Computed values

K2SnTeO6 [R3], temperature: 300
functional: HSE06
κL along the highest-κL direction (BTE, HSE06, 300 K): 6.93 W m⁻¹ K⁻¹
mean phonon thermal conductivity κph at 300 K for isotopically pure material (Boltzmann transport, HSE06): 5.44 W m⁻¹ K⁻¹
fractional four-phonon scattering rate Γ4/Γ_tot of heat-carrying phonons at 300 K from the HSE06 Boltzmann transport equation (BTE): 7.0 %
Λ at κ_cum/κL = 0.5 (HSE06 phonon BTE, 300 K): 38.9 nm
lattice contribution to the a-axis thermal conductivity at 300 K (HSE06 + BTE): 6.93 W m⁻¹ K⁻¹
HSE06 phonon thermal conductivity in the b direction at 300 K from Boltzmann transport theory: 6.93 W m⁻¹ K⁻¹

Zr9S [Fddd]
functional: r2SCAN
density: 6.39 g cm⁻³
energy relative to the most stable decomposition products: 93 meV per atom
cohesive energy per atom: 5.70 eV atom⁻¹
DOS at EF: 1.09 per eV per atom

Li2Ge2Te3 [R-3m]
functional: HSE06+D3
magnetic moment per atom: 0.00 μ_B/atom

Zn4GeO6 [P3], carriers: electrons
functional: full matrix elements in PBEsol, on HSE06's bands
μn computed using full matrix elements: 120 cm²/Vs

LaNiH4 [Cmcm], (110) slab, no spin
functional: r2SCAN
surface energy γ: 0.89 J/m2

Mg3Sb2Se6 [C2/m]
functional: HSE06
theoretical E_gap: 1.00 eV

SmReCo [Imma], (103) slab
functional: r2SCAN
electron work function: 3.50 eV

Sr4CrTiV2O12 [Cmmm]
functional: r²SCAN+U
density: 5.36 g cm⁻³

TlLuTe2 [R-3m], (0001) slab
functional: r²SCAN+rVV10
ionization potential: 3.74 eV

Mg2GaAl3C4 [P-3m1], (0001) surface
functional: r2SCAN
surface energy γ: 1.20 J/m2

ScZr5Be2B10 [Amm2]
functional: r2SCAN
electron mean free path–resistivity product λρ_0: 17.1 10⁻¹⁶ Ω m²
best-axis resistivity scaling figure of merit ρ0 × λ: 13.9 10⁻¹⁶ Ω m²
ρλ along the worst axis: 29.5 10⁻¹⁶ Ω m²
current spin polarisation (positive for majority spin): 0.00 %

orthoenstatite MgSiO3
functional: r2SCAN
cell volume per atom: 10.4 Å^3/atom
expt.: volume = 10.41 Å³/atom (diffraction)

GaP [R3m]
functional: r2SCAN
bulk modulus B0: 88 GPa
expt.: GaP (F-43m): bulk modulus = 88 GPa (293 K)

Mg2Cu3Zn [R-3m]
functional: r2SCAN
density: 5.86 g cm⁻³
energy relative to the most stable decomposition products: -6 meV per atom
cohesive energy per atom: 2.94 eV atom⁻¹
DOS at EF: 0.36 per eV per atom

MgZn7Pd2O10 [Pmm2]
functional: r2SCAN
cell volume per atom: 12.0 Å^3/atom

Cu2MgIn2S5 [Cm]
functional: HSE06
theoretical E_gap: 1.26 eV

Ba2WO5 [P4mm]
functional: DD-RSH-CAM with spin-orbit coupling
theoretical bandgap difference (lowest direct − fundamental, DD-RSH-CAM): 0.14 eV

MgGa4Se7 [Imm2]
functional: r2SCAN
cell volume per atom: 25.6 Å^3/atom

CuGa3P2S2 [Pm]
functional: r2SCAN
density: 4.24 g cm⁻³
energy relative to the most stable decomposition products: 35 meV per atom
cohesive energy per atom: 3.72 eV atom⁻¹

Ni2RhIr2 [Immm], (110) slab
functional: r2SCAN
surface energy γ: 2.23 J/m2

ScAl3N4 [P3m1]
functional: HSE06
theoretical E_gap: 4.58 eV

SnGeSiO6 [P312], (10-12) surface
functional: r2SCAN
surface energy γ: 1.58 J/m2

La4AsS3 [I4/mmm]
functional: r2SCAN
bulk modulus B0: 80 GPa

Bi2Ti2O7 [Ima2]
functional: DD-r²SCANH with spin-orbit coupling
DD-r²SCANH direct–fundamental gap difference Eg,dir − Eg: 0.27 eV